DFT results

NbW (space group Pm-3m, no. 221) | AM05 (remark: doubtful: it includes the strain energy of another functional's geometry) | ΔE relative to the Cmmm configuration: 9.464 meV per atom
ordered Ta0.75Nb0.25Co2 (space group R3m, no. 160), spins ferromagnetic | RPBE | average DOS within approximately ±0.4 eV of the Fermi level: 1.475 states/eV per atom | spin polarisation of the electronic states near the Fermi level: -12.25 % | maximum site-projected spin moment: 0.388 μ_B
GeSi2N4 (space group P21/m) | DFT (r2SCAN) | volumetric mass density: 3.980 g/cc | nearest-neighbor distance averaged over all atoms: 1.744 Å | lattice constant a: 7.726 Å | cell parameter along the b axis: 2.961 Å | lattice constant c: 7.762 Å | angle between the a and c axes of the conventional cell: 119.7 deg
Ge | GFN1-xTB (tight binding) | volume: 24.4 Å³ per atom [measured: volume 22.63 Å³/atom (298 K, diffraction)]
ordered InSe0.5S0.5 (space group P-6m2, no. 187) | PET-OMAD-S+D3(BJ) (machine-learned potential) | elastic constant C44: 13.69 GPa | Poisson's ratio (Hill): 0.292
alpha-cristobalite SiO2 (space group P41212), at 1.5 GPa | PBE+D3(BJ)-ATM | computed lowest direct bandgap: 5.736 eV [measured: SiO2 (P42/mnm) at ambient pressure: optical gap 8.75 eV (single crystal, 290 K, optical absorption threshold)]
SiS2 (space group P42/mnm, no. 136) | DFT (LDA) | formation energy from the elements: -0.59 eV atom⁻¹ [measured: SiS2 (Ibam): formation enthalpy -250 kJ/mol (298 K, thermochemical tables)]
V3Ge (space group P63/mmc, no. 194) | DFT (PBEsol) | volume: 13.2 Å³ per atom [measured: V3Ge (Pm-3n): volume 13.65 Å³/atom (diffraction)]
Nb2Se5 (space group I4/mmm, no. 139), at 2 GPa | RPBE | average DOS within approximately ±0.2 eV of the Fermi level: 0.522 states/eV per atom
Zr3N4 (space group I-43d, no. 220) | PET-MAD-S 1.6 (machine-learned potential) | formation energy from the elements: -1.61 eV atom⁻¹
ordered SnCdS0.5Se1.5 (space group Pm, no. 6), on the lattice of Sn2Ge2SSe3 | rev-vdW-DF2 | average DOS within approximately ±0.2 eV of the Fermi level: 0.086 states/eV per atom
MgZnHgTe3 (space group C222, no. 21) | DFT (LDA) (remark: doubtful: it includes the strain energy of another functional's geometry) | formation energy from the elements: -0.44 eV atom⁻¹
rutile TiO2 (space group P42/mnm, no. 136), -3% biaxial strain in the (001) plane | GFN1-xTB (tight binding) | harmonic average of the effective mass of holes over crystal directions: 0.788 m₀ | E_strain: 14.09 meV per atom | half-trace of the in-plane stress tensor (compression negative): -8.673 GPa [measured: unstrained TiO2 (anatase, I41/amd): hole mass 0.8 m_e (298 K)]
AlBNAs (space group P3m1, no. 156) | rev-vdW-DF2 | average DOS within approximately ±0.2 eV of the Fermi level: 0.128 states/eV per atom
PbZrO3 (space group Amm2, no. 38), +1.2% biaxial strain in the (001) plane | DFT (PBE) | E_strain: 3.191 meV per atom | half-trace of the in-plane stress tensor (compression negative): 2.885 GPa
defect chalcopyrite HgGa2Se4, -3% biaxial strain in the (110) plane, other dimensions held | DFT (r2SCAN) | harmonic average of the effective mass of holes over crystal directions: 0.274 m₀ | E_strain: 15.31 meV per atom | half-trace of the in-plane stress tensor (compression negative): -3.236 GPa
hexagonal BN, at 4 GPa | DFT (PBEsol) | computed band gap: 2.97 eV [measured: BN (hexagonal, P63/mmc) at ambient pressure: band gap 6.4 eV (approximate)]
ordered Zr0.5Ti0.5SSe, sheet, +1% uniaxial strain in its plane, at right angles to a shortest lattice vector | DFT (PBEsol) | lattice constant a: 3.540 Å | cell parameter along the b axis: 6.228 Å | nearest-neighbor distance averaged over all atoms: 2.488 Å | vertical height h between the lowest and highest atoms: 3.150 Å | shortest Se–X distance (X in the first shell): 2.557 Å | maximum first-shell bond length around selenium: 2.667 Å
Na2CoMnO4 (space group P-3m1, no. 164) | DFT (PBE) | volumetric mass density: 4.498 g/cc | nearest-neighbor distance averaged over all atoms: 2.096 Å | lattice constant a: 2.992 Å | lattice constant c: 10.66 Å | ⟨dNN⟩ (Mn site, 6-fold coordination): 2.037 Å
BiYO2Te (space group I4mm, no. 107) | AM05 | computed band gap: 0.95 eV
Ag3CuIn2Sn2 (space group Pm, no. 6) | DFT (PBE) | formation energy from the elements: 0.03 eV atom⁻¹
Mn2CuAl (space group Pmmm), +0.75% shear strain between [010] and [100] | DFT (PBEsol) | average DOS within approximately ±0.2 eV of the Fermi level: 0.804 states/eV per atom | ⟨vF⟩: 3.145 10⁵ m/s | spin polarisation of the electronic states near the Fermi level: -35.92 % | maximum site-projected spin moment: 2.628 μ_B | E_strain: 0.284 meV per atom
baddeleyite (ZrO2) | DFT (PBE) | ⟨dNN⟩ (Zr site, 7-fold coordination): 2.175 Å
Cr3Hf2ZrN6 (space group Amm2, no. 38), at 12 GPa | rSCAN | net magnetic moment μ: 0.66 μB per atom